formula  symmetry  system  observed  theory  remark  theoretical band gap [eV]
CdRb2GeSe4  I-4, No. 82  in the unit cell of K2CdGeSe4  -  GW (G0W0@r2SCAN)  -  3.15
Cu2GeS3  Imm2  -  Cu2GeS3 (Cc): band gap = 1.59 eV (exciton photoluminescence)  HSE06  doubtful  0.70
Al4Ga2InN7  R3m, No. 160  -  -  rSCAN  -  1.74
KMnF3  I4/mcm  -  -  HSE12  not the ground state  4.60
GaAgMgBa  R3m, No. 160  at 6 GPa  -  HSE06  -  0.00
InAlB8P6Sb4  Pm, No. 6  uniaxial [010] strain of +2%  -  HSE06  -  0.82
AlYO2S  P4mm, No. 99  -  -  LAK  -  4.29
C7H5N3O6  P-1, No. 2  -  -  HSE06+D3  -  4.02
Fe3MnTe4  P-42m, No. 111  -  -  HSE06  doubtful  1.92
Pb2Sb2Te3S2  Cm, No. 8  -  -  HSE06  -  0.43
RhK2CsO2  I4/mmm, No. 139  +3% biaxial (001) strain at constant perpendicular cell length  -  HSE06  -  2.65
Hg2Mg2SSe3  R3m, No. 160  -  -  HSE06  -  0.91